Calculations on a sheet of ordered MoSe1.75S0.25 in R3m, No. 160 (layer count 1) with r²SCAN+D3(BJ) (remark: doubtful) yield an EA of 3.94 eV.

With GGA-PBE, we obtain for InAlSbBi in R3m, No. 160 a K0 of 38 GPa.

With HSEsol, we obtain for NaAgH2F4(010) surface in C2/m, No. 12 (7.0 Å thick film) a theoretical smallest valence-to-conduction band gap at the same k-point of 4.737 eV.

With GGA-PBEsol, we obtain for Ta2Nb3WC6 in C2/m, No. 12 a length of lattice vector a of 10.38 angstrom, a unit-cell edge length b of 3.126 angstrom, a c of 8.854 angstrom, a ρ of 11.45 g/cm3, an average nearest-neighbour interatomic distance of 2.201 angstrom and an angle β between the conventional lattice vectors a and c of 115.2 °.

Calculations on FeCo2Ni in I-4m2, No. 119 with EAM (force field) yield an average volume per atom of 11.2 Å³/atom.

With GGA-PBEsol, we obtain for the (11-20) surface of ZrCrCN in P3m1 (7.6 Å film) an electronic density of states near the Fermi level (within about 0.2 eV) of 0.584 states/eV per atom, a spin polarization near the Fermi level of 9.81 % and a largest local magnetic moment (spin contribution) of 0.881 μ_B.

With r²SCAN+D3(BJ), we obtain for a sheet of BiSbI6 in R3 (1 layer) an EA of 3.83 eV.

With GGA-PBE, we obtain for TaW6 in Fmmm an average volume per atom of 16.4 Å³/atom.

With LDA, we obtain for a neutral Ge vacancy in Ni2ZnGe in Fm-3m (32-atom cell, from the pure elements) (remark: doubtful: it includes the strain energy of another functional's geometry) a formation energy E_f of 2.30 eV.

With GGA-PBE, we obtain for a sheet of ordered In0.75Ga0.25S (remark: doubtful) an EA of 4.55 eV.

With SevenNet-l3i5 (machine-learned potential), we obtain for CdInAlO4 in R3m, No. 160 a Voigt–Reuss–Hill shear modulus of 39.40 GPa, a Hill Young's modulus EH of 108.7 GPa, a stiffness matrix element C11 of 202.6 GPa, a stiffness matrix element C12 of 111.0 GPa, a stiffness matrix element C13 of 117.1 GPa and a stiffness matrix element C33 of 276.7 GPa.

With GGA-PBE, we obtain for a Ge dopant on a Si site (site 1 of 2) in HfNbSi2O8 in I-4m2, No. 119 (substitution level 1/6) a length of lattice vector a of 6.642 angstrom, a c of 6.011 angstrom, a doped-site bond distance d_avg, averaged over the 4 nearest neighbours of 1.745 angstrom and a change in average atomic volume of 1.330 %.

With GGA-PBEsol, we obtain for the (110) surface of zinc-blende ZnS in F-43m (11.4 Å film) an EA of 3.68 eV. Experiment gives the (110) surface of ZnS (F-43m) an electron affinity of 3.8 eV ((110) face, photoemission ionisation energy minus band gap).

With PET-OMat-S (machine-learned potential), we obtain for In5GaAl2P8 in Amm2, No. 38 an average volume per atom of 24.2 Å³/atom.

Calculations on Co substituting for B in ScBSe3 in I-4m2 (under -1.5% of biaxial strain in the (001) plane (on the ordered crystal's own axes), 1 in 5) with LDA (remark: doubtful: the average over energy may be far from the value at the Fermi level itself, and can even change the other way) yield an electronic density of states near the Fermi level (within about 0.4 eV) of 0.361 states/eV per atom.

Calculations on a (001)-oriented surface of anhydrite (calcium sulphate) (10.5 Å thick film) with r²SCAN yield a surface energy γ of 0.43 J/m².